At the DFT (LDA) level, the (111) surface of L12 Ni3Pt (space group No. 221) (6.2 Å film) shows a WF of 5.60 eV.
According to vdW-DF3-opt2, the (100) surface of GaSb (gallium antimonide) (space group No. 119) (8.2 Å film) has a WF of 4.67 eV. Experimentally, GaSb (F-43m) has a work function of 4 eV (single crystal, (100) face, p-type).
According to BEEF-vdW, the (11-20) surface of Ba2ZnAl intermetallic (space group No. 160) (4.5 Å film) has a WF of 2.67 eV.
At the DFT-PBEsol level, the (100) surface of tetragonal Heusler SnRh2Fe (8.2 Å film) shows a WF of 4.67 eV.
According to DFT-PBEsol, the (101) surface of HfAgGe2 (hafnium silver germanide) (space group No. 129) (10.7 Å film) has a WF of 4.91 eV.
At the DFT-PBEsol level, the (010) surface of Au3Ag2CuIn2 intermetallic (space group No. 8) (4.5 Å film) shows a WF of 4.69 eV.
According to DFT-HSE06, the (110) surface of Ba3Zn4Ge2 (space group C2/m) (12.4 Å film) has a WF of 3.07 eV.
At the r2SCAN+D3(BJ) level, the (110) surface of RuRhAlSi (ruthenium rhodium aluminum silicide) (space group No. 216) (4.2 Å film) shows a WF of 4.83 eV.
According to DFT-HSE06, the (11-20) surface of Ti4SbN2S (space group No. 187) (4.8 Å film) has a WF of 3.77 eV.
At the DFT-r2SCAN level, the (001) surface of SrCaInN (strontium calcium indium nitride) (space group No. 63) (9.9 Å film) shows a WF of 3.19 eV.
At the SOGGA level, the (010) surface of MnFe2Co3 (space group Cmmm) (4.0 Å film) shows a WF of 4.90 eV.
According to DFT-r2SCAN, the (100) surface of Pd2Au2Bi intermetallic (space group No. 127) (14.5 Å film) has a WF of 4.80 eV.
At the HSE12s level, the (100) surface of BaPtIn3 intermetallic (space group No. 129) (4.8 Å film) shows a WF of 3.12 eV.
At the DFT-r2SCAN level, a sheet of Sn2Te2Se (space group No. 166) (1 layer) (remark: doubtful) shows a WF of 4.85 eV.
According to DFT-PBEsol, a (0001) film of Co (about 15 Å thick) has a WF of 4.75 eV.
At the optPBE-vdW level, the (10-10) surface of Zr3O (zirconium oxide) (space group No. 167) (4.8 Å film) shows a WF of 3.39 eV.
At the DFT-r2SCAN level, the (110) surface of Ti5Ru4Rh intermetallic (space group No. 123) (6.5 Å film) shows a WF of 4.57 eV.
According to HISS+SOC, a sheet of 4Hb-TaS2 (space group P63/mmc) (1 layer) has a WF of 5.19 eV. In experiments on TaS2 (P-3m1), the work function is 5.2 eV.
At the DFT-PBEsol level, the (010) surface of Au2GaSn2 intermetallic (space group No. 36) (6.5 Å film) (remark: doubtful: the k-mesh, or the interpolation on it, may be too coarse) shows a WF of 4.13 eV.
According to r2SCAN+SOC, the (11-20) surface of ordered Sn0.25Ge0.75 (space group No. 148) (15.5 Å film) has a WF of 4.65 eV.
At the DFT-r2SCAN level, the (10-10) surface of YRhZn intermetallic (space group No. 189) (12.2 Å film) shows a WF of 3.08 eV.
According to HSE12s, the (11-20) surface of PbMn2O6 (lead manganese oxide) (space group No. 162) (9.8 Å film) (remark: not the ground state; doubtful: this k-mesh is coarse for a metal) has a WF of 7.85 eV.
According to DFT-r2SCAN, a (110) film of MoPtPd intermetallic (about 11 Å thick (on the ordered crystal's own axes), with Au for the outermost Pd) has a WF of 5.26 eV.
According to DFT-PBEsol, a Sb_Te center in a sheet of WTaS3Te (1 in 6) (remark: doubtful) has a WF of 5.66 eV.
According to DFT-PBEsol, the (101) surface of Mg5Y intermetallic (space group No. 123) (16.7 Å film) has a WF of 3.62 eV.
At the DFT-PBEsol level, the (10-10) surface of Ca3Pd2Ga3Ge (space group P-62m) (18.8 Å film) shows a WF of 2.92 eV.
According to optB88-vdW, the (010) surface of TaNb2Mo2Si10 (tantalum niobium molybdenum silicide) (space group No. 69) (8.0 Å film) has a WF of 4.45 eV.
At the DFT (LDA) level, a (0001) film of TaRu3 intermetallic (about 9 Å thick, with Co for the outermost Ru) (remark: doubtful) shows a WF of 4.74 eV.
At the DFT-r2SCAN level, the (110) surface of Zr2Pt2AlBi intermetallic (space group No. 122) (6.7 Å film) shows a WF of 3.99 eV.
At the DFT-r2SCAN level, a Sb_Te center (next to 1 Ga and 2 In) in a sheet of Ga4In2Te3S3 (11.1% Sb) (remark: doubtful) shows a WF of 5.48 eV.
At the optPBE-vdW level, the (11-20) surface of InBi intermetallic (space group No. 187) (8.6 Å film) shows a WF of 4.27 eV.
At the DFT-HSE06 level, the (010) surface of RhCoCuAl3 intermetallic (space group No. 38) (8.3 Å film) shows a WF of 4.81 eV.